{"compound": "MgZn3S3Se", "space_group": "Cm", "method": "PET-MAD-S 1.6 (machine-learned potential)", "volume [Å³/atom]": 21.2}
{"compound": "BC2N", "space_group": "P2221", "system": "(110) surface, 12.8 Å film", "method": "HSE06@PBE", "remark": "doubtful: the step to a band edge, which was taken from another method's bands, may not hold here", "theoretical smallest direct gap [eV]": 1.342}
{"compound": "GaInTe2", "space_group": "No. 166", "method": "PET-MAD-S 1.6 (machine-learned potential)", "volume [Å³/atom]": 27.7}
{"compound": "B5CLa", "space_group": "No. 99", "method": "PET-MAD-S 1.6 (machine-learned potential)", "energy of formation [eV/atom]": -0.42}
{"compound": "Al2CuRu", "space_group": "No. 65", "system": "Ru_Cu^0 defect (next to 8 Al, 3 Cu and 3 Ru), 32-atom cell, chemical potentials of the pure elements", "method": "LAK", "remark": "doubtful: it includes the strain energy of another functional's geometry", "defect formation energy [eV]": -1.05}
{"compound": "Ge2Si", "space_group": "No. 139", "system": "two-dimensional structure, 2 layers thick", "method": "rev-vdW-DF2", "work function [eV]": 4.73}
{"compound": "N5Ta3", "space_group": "No. 63", "method": "r2SCAN", "remark": "doubtful: it includes the strain energy of another functional's geometry", "energy of formation [eV/atom]": -1.30, "experiment": "formation enthalpy -849.8 kJ/mol, or -1.101 eV/atom (powder, high-temperature oxide melt drop solution calorimetry)"}
{"compound": "HfS8Sn3", "space_group": "No. 164", "system": "two-dimensional structure, 3 layers thick", "method": "rev-vdW-DF2", "electron affinity [eV]": 6.21}
{"compound": "AlBN2", "space_group": "No. 156", "system": "(11-20) slab, thickness t = 7.1 Å", "method": "PBE", "ionization energy [eV]": 4.93}
{"compound": "AsAuNa2", "space_group": "No. 63", "method": "PBE", "energy of formation [eV/atom]": -0.50}
{"compound": "Ge2Si3", "space_group": "No. 12", "method": "PBE0@PBE", "theoretical smallest direct gap [eV]": 1.827}
{"compound": "Ag", "space_group": "No. 166", "system": "(10-11) slab, thickness t = 7.4 Å", "method": "r2SCAN", "work function [eV]": 4.39, "experiment": "Ag (Fm-3m): work function 4.6 eV (approximate)"}
{"compound": "Zn2AsI", "space_group": "P3m1", "system": "(11-20) surface, 4.2 Å film", "method": "PET-MAD-S 1.6 (machine-learned potential)", "surface energy [J/m2]": 0.24}
{"compound": "Ga4Ti2Zr", "space_group": "No. 139", "system": "Ta_Zr defect, sublattice concentration 1/4", "method": "PBEsol", "lattice constant a [Å]": 6.462, "lattice constant c [Å]": 5.367, "mean distance from the doped site to its 4 nearest neighbours [Å]": 2.731, "change in volume per atom [%]": -1.183}
{"compound": "GeSiW", "space_group": "No. 42", "system": "(010) slab, thickness t = 7.0 Å", "method": "r2SCAN", "density of states within about 0.2 eV of the Fermi level [states/eV per atom]": 0.587}
{"compound": "FeSi-type RhSn", "method": "optB88-vdW", "density of states within about 0.2 eV of the Fermi level [states/eV per atom]": 0.287}